r²SCAN+D3(BJ) predicts that 3R-tungsten disulfide (R3m) has a lattice constant a of 3.169 Å, a lattice constant c of 18.58 Å, a density of 7.643 g/cm³, a mean distance to the nearest neighbour of 2.404 Å and a mean distance from W to its 6 nearest neighbours of 2.404 Å. Experiment gives it a = 3.16, c = 18.45 Å (3R) and a density of 7.73 g/cm³ (3R). r²SCAN gives V₅Ru (Cmmm) a lattice constant a of 4.226 Å, a lattice constant b of 8.953 Å, a lattice constant c of 4.168 Å, a density of 7.492 g/cm³, a mean distance to the nearest neighbour of 2.559 Å and a mean distance from V to its 8 nearest neighbours of 2.576 Å. r²SCAN predicts that Ni₄GeSi (P4/mmm) has a lattice constant a of 3.661 Å, a lattice constant c of 5.669 Å, a density of 7.330 g/cm³, a mean distance to the nearest neighbour of 2.290 Å and a mean distance from Ni to its 9 nearest neighbours of 2.481 Å. HSE gives barium trisulfide (Aea2) a lattice constant a of 7.083 Å, a lattice constant b of 8.553 Å, a lattice constant c of 7.607 Å, a density of 3.366 g/cm³, a mean distance to the nearest neighbour of 2.327 Å and a mean distance from Ba to its 9 nearest neighbours of 3.318 Å. In experiments on BaS3 (P-421m), the density is 3.94 g/cm³. GGA-PBEsol predicts that TaMo₂ (Fd3̄m) has a lattice constant a of 7.362 Å, a density of 12.41 g/cm³, a mean distance to the nearest neighbour of 2.753 Å and a mean distance from Mo to its 6 nearest neighbours of 2.603 Å. r²SCAN+D3(BJ) predicts that 1T-NbS2 (P-3m1) has a lattice constant a of 3.369 Å, a lattice constant c of 5.882 Å, a density of 4.510 g/cm³, a mean distance to the nearest neighbour of 2.473 Å and a mean distance from Nb to its 6 nearest neighbours of 2.473 Å. Experiment gives NbS2 (P-3m1) a = 3.42, c = 5.938 Å (film, 293 K, synchrotron powder XRD). Experiment gives NbS2 (phase not stated) a density of 4.4 g/cm³. r²SCAN gives chalcopyrite copper indium diselenide (I4̄2d) a lattice constant a of 5.804 Å, a lattice constant c of 11.67 Å, a density of 5.681 g/cm³, a mean distance to the nearest neighbour of 2.472 Å and a mean distance from Se to its 4 nearest neighbours of 2.522 Å. As measured, it has a = 5.78, c = 11.6 Å (chalcopyrite) and a density of 5.77 g/cm³ (chalcopyrite). GGA-PBEsol gives MoFe3Co (Cm) a lattice constant a of 9.015 Å, a lattice constant b of 2.890 Å, a lattice constant c of 6.350 Å, a density of 9.111 g/cm³, a mean distance to the nearest neighbour of 2.453 Å and a β of the conventional cell of 134.7 °.